Formula, Space group, System, Functional, Remark, Result, measured
monoclinic CsBaBiF6, "P21/m, no. 11", -, r2SCAN, -, magnetization M 0.00 μB/atom, -
HfO2 at Δμ(O) = −4.5 eV with an atom missing from a fourfold-coordinated site adjacent to lanthanum, -, -, "r2SCAN (Freysoldt)", -, energy depth of the first captured electron 1.83 eV; relaxation energy of the first added electron 0.998 eV; effective Hubbard U of the defect 0.667 eV, -
orthorhombic SrLa3ZnGa5, "Amm2, no. 38", -, r2SCAN, -, maximum atomic magnetic moment μ_max 0.09 μ_B; saturation magnetization 0.02 T; unsigned degree of spin polarisation at EF 9 %, -
"GaP doped to 10^17.1 cm⁻³ with zinc, grown at 1000 °C in 10^−2 bar of hydrogen with the anion chemical potential a fraction 0.55 of the way from the anion-poor to the anion-rich limit, and subsequently annealed at 500 °C", -, -, r2SCAN, -, base-10 logarithm of the hole concentration per cm³ 17.07; log10(compensating charge concentration [cm^-3]) 12.03; solid solubility as log10(atoms/cm³) 20.37; supersaturation Δμ -1.47 eV, -
rhombohedral ThNF, "R-3m, no. 166", -, r2SCAN+rVV10, -, ρ 9.44 g/cm^3; energy relative to competing phases -117 meV per atom; E_coh 7.19 eV/atom, -
cubic TaN, -, (111) face, r2SCAN+rVV10, perhaps lowered by a distortion, specific surface energy 2.19 J m-2, -
monoclinic Sr3Sn4Se7, "P21/c, no. 14", -, r2SCAN+rVV10, -, formation energy from the elements -1.28 eV/atom, -
orthorhombic Cd2PdF6, "Cmce, no. 64", -, r2SCAN+rVV10, -, formation energy from the elements -2.14 eV/atom, -
trigonal PbCdTeO6, "P-31c, no. 163", -, r2SCAN+rVV10, -, mean atomic volume 12.6 A^3/atom, -
MnP-type MoAs, -, -, r2SCAN, -, ρ 8.72 g/cm^3; energy relative to competing phases 44 meV per atom; E_coh 4.52 eV/atom; total DOS at the Fermi energy 0.51 per eV per atom, -
tetragonal NaLaSiSe4, "I-4, no. 82", -, r2SCAN+rVV10, -, magnetization M 0.00 μB/atom, -
cristobalite-type BAsO4, "I-4, no. 82", -, r2SCAN, -, self-trapping energy for holes 0.92 eV; hole polaron level depth (ε_pol − E_VBM) 2.37 eV, -
hexagonal Au5Sn, "P-62m, no. 189", -, r2SCAN, -, magnetization M 0.00 μB/atom, -
dolomite-type BaSn(BO3)2, -, "neutral vacancy on the O sublattice (VO), O-rich chemical potentials", r2SCAN, -, formation enthalpy 5.30 eV, -
Ta4N5, I4/m, -, PBE, -, computed E_gap 0.00 eV, -
monoclinic Tm2SiO5, "C2/c, no. 15", -, r2SCAN, 4f levels left out, computed direct band gap 5.43 eV, -
Mg2Au3PaO6, P63/mcm, -, "the study of doping limits (r2SCAN, against HSE06's band edges)", -, p-type doping limit relative to the valence band maximum -1.16 eV; n-type doping limit below the CBM 1.82 eV, -
Sn2TeO7, C2221, (100) surface, band alignment in G0W0 (on r2SCAN's bands), -, "G0W0 ionization potential 11.65 eV; E_vac − E_CBM (G0W0, most stable face) 8.78 eV", -
monoclinic AcPt2Si2, "C2/m, no. 12", (10-2) face, r2SCAN, -, specific surface energy 1.15 J m-2, -
Mg2Sn, P-62m, -, r2SCAN, -, magnetization M 0.00 μB/atom, -
rhombohedral Ca2Ir3Si, "R-3m, no. 166", (0001) face, r2SCAN, -, specific surface energy 1.21 J m-2, -
Al-doped 4H-SiC (10^17.7 cm⁻³) grown at 1500 °C with an anion share of 1, -, -, HSE06 defect energies in mass action, an upper limit, log10(compensating charge concentration [cm^-3]) 12, -
trigonal Li2SrO2, "P-3m1, no. 164", -, r2SCAN, -, ρ 3.73 g/cm^3; energy relative to competing phases 48 meV per atom; E_coh 4.46 eV/atom, -
Hg impurity in 400-nm-thick Ga16In20N36 with a doping density of 1 × 10¹⁸ cm⁻³, -, -, drift-diffusion with HSE06 capture coefficients and PBE+U band edges corrected to HSE06, -, open-circuit voltage 1.08 V, -
half-Heusler MgNiBi, -, -, r2SCAN, -, mean atomic volume 19.9 A^3/atom, -
monoclinic Tl2TeI6, "P21/c, no. 14", H interstitial (H_i), "the study of a defect (r2SCAN+rVV10, against HSE06's band edges)", -, "formation energy of the defect with the Fermi level at mid-gap, under growth conditions that favour it 1.52 eV", -
fourfold-coordinated Cl next to Ti in Y2O3 at Δμ(O) = −4 eV, -, -, "r2SCAN (Freysoldt)", Fermi level 2 eV below the conduction edge, defect formation energy -0.0346 eV, -
tetragonal LaScSb, "P4/nmm, no. 129", -, r2SCAN+rVV10, -, ρ 5.96 g/cm^3; E_coh 4.78 eV/atom; total DOS at the Fermi energy 0.92 per eV per atom, -
tetragonal ordered Ta0.5Nb0.5, "P4/mmm, no. 123", -, PBE, -, mean atomic volume 18.5 A^3/atom, -
SmVO4, I41/a, -, HSE06, -, B (HSE06) 149 GPa; shear modulus calculated with the HSE06 hybrid functional 62 GPa; Young's modulus calculated with HSE06 163 GPa, "bulk modulus 133 GPa (powder, high-pressure XRD in methanol-ethanol-water)"
ThCo2Ge2, I4/mmm, -, r2SCAN, -, mean atomic volume 16.7 A^3/atom, -
"WS2 with 20% MoS2, doped with 10^20.6 cm⁻³ Nb, grown at 1000 °C with anion share 0.87", -, -, r2SCAN, -, base-10 logarithm of the hole concentration per cm³ 20.60; supersaturation Δμ -0.161 eV, -